Ba1 O2 Sn1 (space group P4mm)
functional: DFT-LDA
bulk modulus B: 70 GPa

Fe3 Ni2 (space group I4/mmm)
functional: GGA-PBEsol
remark: doubtful
magnetization M: 1.84 μB per atom
observed: Fe0.6Ni0.4 (alloy, Fm-3m): saturation moment per atom = 1.78 μB (magnetisation)

Mg4AsCl5 (space group P-62m)
functional: SevenNet-l3i5 (machine-learned potential)
V/N: 25.6 Å^3/atom

Ni2Si (space group Fm-3m)
functional: PET-OMat-S (machine-learned potential)
V/N: 12.5 Å^3/atom
observed: Ni2Si (P63/mmc): volume = 10.22 Å³/atom (diffraction)

L12 ScPd3 (space group Pm-3m)
functional: r2SCAN meta-GGA
V/N: 15.8 Å^3/atom
observed: volume = 15.79 Å³/atom (diffraction)

Mo2Se3Te (space group P3m1)
functional: HSE06@PBE
calculated minimum vertical band gap: 1.606 eV
observed: Mo2Se3Te (alloy, P63/mmc): optical gap = 1.42 eV (1 layer, photoluminescence peak)

O6 Sr2 Ti1 Zr1 (space group I4/m), at 6 GPa
functional: GGA-PBE
calculated electronic band gap: 2.67 eV

Bi2 S3 Sb2 Te3 (space group Cm), +1% biaxial strain in the (010) plane
functional: PBE+D3(BJ)
hole effective mass (harmonic mean over directions): 0.203 m_e
ΔE vs. the undeformed cell: 1.085 meV/atom
mean in-plane stress σ_∥ (positive = tensile): 0.613 GPa

MgSO4 (space group Cmcm), -0.75% uniaxial strain along [010]
functional: r2SCAN meta-GGA
longest center-to-vertex distance in the Mg coordination polyhedron: 2.134 Å
strain averaged over the two transverse directions: 0.143 %

ordered SnS1.25Se0.75 (space group Cm), Cm order with 33% unlike pairs
functional: DFT-LDA
V/N: 23.1 Å^3/atom

CuAu-ordered Ga0.5Al0.5As (space group P-4m2)
functional: GFN1-xTB (tight binding)
V/N: 22.8 Å^3/atom

Fe2 Sn1 (space group Cmmm)
functional: GGA-PBEsol
calculated electronic band gap: 0.00 eV

TiSnS4 (space group Imma), +2% uniaxial strain along [100]
functional: GGA-PBE
unit-cell parameter a: 7.120 Å
unit cell dimension b: 7.426 Å
c-axis length: 10.30 Å
ρ_calc: 3.594 g/cm^3
average nearest-neighbour interatomic distance: 2.487 Å
shortest bond length from Ti to its first coordination sphere: 2.456 Å

Cd1 Mn1 S1 Se1 (space group Cm), +2.4% shear strain between [010] and [001]
functional: PET-OMat-S (machine-learned potential)
remark: doubtful
ΔE vs. the undeformed cell: 0.594 meV/atom
τ: 0.290 GPa

Nb1 O4 Ti1 (space group P-4m2)
functional: GGA-PBE
ρ_calc: 5.386 g/cm^3
average nearest-neighbour interatomic distance: 1.961 Å
unit-cell parameter a: 3.476 Å
c-axis length: 5.227 Å
average Ti-site bond length (4 nearest neighbors): 1.966 Å

As1 I1 O2 Th2 (space group P4mm)
functional: MACE-MPA-0 (machine-learned potential)
remark: without LO-TO splitting
highest phonon wavenumber at q = 0 (without LO–TO splitting): 448 cm^-1

HfZrN2 (space group C2/m), -3.6% uniaxial strain along [010]
functional: PW91
D(E) averaged from about 0.2 eV below to about 0.2 eV above E_F: 0.304 states/eV per atom

Cl1 Cs3 I3 Rb1 (space group R-3m), -2% biaxial strain in the (10-10) plane
functional: MACE-MPA-0 (machine-learned potential)
ΔE vs. the undeformed cell: 2.357 meV/atom
mean in-plane stress σ_∥ (positive = tensile): -0.415 GPa

hcp Fe (space group P63/mmc), -1.5% uniaxial strain along [11-20]
functional: GGA-PBE
remark: doubtful
V/N: 10.1 Å^3/atom
observed: unstrained Fe (Im-3m): volume = 11.64 Å³/atom (10 K, diffraction)

Sb2 Se2 Te1, nanosheet, +1.5% biaxial strain in its plane
functional: DFT-LDA
remark: without LO-TO splitting
highest phonon wavenumber at q = 0 (without LO–TO splitting): 194 cm^-1

Al1 C1 Hf1 Nb1 (space group P-3m1)
functional: GGA-PBE
remark: doubtful: it includes the strain energy of another functional's geometry
E_form: -0.65 eV per atom

Al1 Co1 Cu1 (space group F-43m)
functional: GGA-PBEsol
remark: doubtful
magnetization M: 0.20 μB per atom

Fe5 Ni3 (space group Cmmm)
functional: SevenNet-0 (machine-learned potential)
lowest ω_opt(Γ) (< 0 if imaginary): 62.54 cm^-1

RhPtCu6 (space group P-6m2), +2% biaxial strain in the (10-10) plane
functional: SevenNet-l3i5 (machine-learned potential)
ΔE vs. the undeformed cell: 6.290 meV/atom
mean in-plane stress σ_∥ (positive = tensile): 4.012 GPa